[DFT (LDA)] rutile SnO2, (110)-oriented surface, 13.5 Å film: ionization energy = 7.7 eV [experiment: SnO2 (rutile, P42/mnm): ionisation energy = 8.5 eV]
[DFT (LDA)] Sn3STe2 [P-3m1], (10-10) surface, 7.5 Å film: ionization energy = 5.1 eV
[revPBE] alpha-GeS, nanosheet, 2 layers: ionization energy = 4.8 eV [experiment: GeS (orthorhombic layered, Pnma): ionisation energy = 5.74 eV (XPS)]
[DFT (LDA)] Sc2 Te3 [R-3m], nanosheet, 2 layers: ionization energy = 5.2 eV
[DFT (LDA)] wurtzite InN [P63mc], (10-10) surface, 6.1 Å film: ionization energy = 5.4 eV
[DFT (LDA)] InGaSTe [Pmn21], (100) surface, 8.2 Å film: ionization energy = 5.5 eV
[DFT-HSE06] CdHgSSe [R3m], (11-20) surface, 6.5 Å film: ionization energy = 6.2 eV
[DFT-HSE06] GeSi5 [Imm2], (100) surface, 7.8 Å film, hydrogen-capped (remark: doubtful: the k-mesh, or the interpolation on it, may be too coarse): ionization energy = 5.2 eV